Computed values

[DFT (PBE)] zincblende GaSb: shear modulus (Hill average) = 28.32 GPa, Young's modulus (Hill average) = 70.18 GPa, elastic constant C11 = 71.83 GPa, elastic constant C12 = 31.37 GPa, elastic constant C44 = 35.47 GPa, Poisson's ratio (Hill average) = 0.239; vs lab value: shear modulus = 34.2 GPa (isotropic average of measured elastic constants), Young's modulus = 76 GPa (sphalerite), C11 = 88.4 GPa (at 298 K, from ultrasonic wave velocities), C12 = 40.23 GPa (single crystal, 300 K), C44 = 43.2 GPa (ZnS type, single crystal, adiabatic), Poisson's ratio = 0.3 (sphalerite)
[PET-OMat-S (machine-learned potential)] ordered MnS0.5Te0.5 in Cm, monoclinic: shear modulus (Hill average) = 10.77 GPa, Young's modulus (Hill average) = 29.41 GPa, Poisson's ratio (Hill average) = 0.366, longitudinal speed of sound in a polycrystal = 3.484 km/s, transverse speed of sound in a polycrystal = 1.604 km/s, elastic Debye temperature = 179.9 K
[EAM (force field)] Fe2Ni3 in R-3m, rhombohedral: shear modulus (Hill average) = 73.19 GPa, Young's modulus (Hill average) = 194.3 GPa, Poisson's ratio (Hill average) = 0.327, longitudinal speed of sound in a polycrystal = 5.700 km/s, transverse speed of sound in a polycrystal = 2.889 km/s, elastic Debye temperature = 434.9 K
[SevenNet-0 (machine-learned potential)] ZrNbCrN3 in Imm2, orthorhombic: shear modulus (Hill average) = 64.21 GPa, Young's modulus (Hill average) = 179.0 GPa, Poisson's ratio (Hill average) = 0.394, longitudinal speed of sound in a polycrystal = 7.211 km/s, transverse speed of sound in a polycrystal = 3.016 km/s, elastic Debye temperature = 458.0 K